Simulation summary

diamond-cubic Ge was studied in CHGNet 0.3.0 (machine-learned potential), where its volume equals 23.9 Å^3/atom. In the lab, it shows a volume of 22.63 Å³/atom (298 K, diffraction).
Within DFT (PBEsol), AuCu3-type Pd3La is found to have a volume of 18.0 Å^3/atom. Measurements on it find a volume of 18.98 Å³/atom (diffraction).
Bi3SbTe6 (Cm, no. 8) was studied in PET-MAD-S 1.6+D3(BJ) (machine-learned potential), where its volume equals 34.5 Å^3/atom.
BN (P-6m2) was studied in rev-vdW-DF2, where its volume equals 8.9 Å^3/atom. In the lab, BN (F-43m) shows a volume of 5.91 Å³/atom (diffraction).
Li2PtH2 (I4/mmm, no. 139) was studied in DFT (PBE), where its volume equals 10.0 Å^3/atom.
MoNbS4 (Pmma, no. 51) was studied in PBE+D3(BJ), where its volume equals 17.9 Å^3/atom.
Within DFT (PBEsol), ordered Si0.5Ge0.5 (Pmma, no. 51) is found to have a volume of 21.4 Å^3/atom.
MoCo3 (Pm-3m) was studied in DFT (PBEsol), where its volume equals 11.2 Å^3/atom. When MoCo3 (P63/mmc) is measured, the volume is 11.69 Å³/atom (diffraction).